Crystal	Symmetry	System	Functional	Remark	Result	experiment
perovskite KZnF3	Pm-3m	at 5 GPa	DFT-PBEsol	without LO-TO splitting	highest zone-center phonon frequency 474 cm⁻¹	KZnF3 (Pm-3m): highest zone-centre phonon = 408 cm⁻¹ (at room temperature, by infrared reflectivity, on a single crystal)
zincblende magnesium telluride	-	+1.2% uniaxial strain along [110]	LC-ωPBE	-	theoretical band gap 7.79 eV	unstrained MgTe (F-43m): band gap = 3.5 eV (quoted in the Experimental column of Table 1)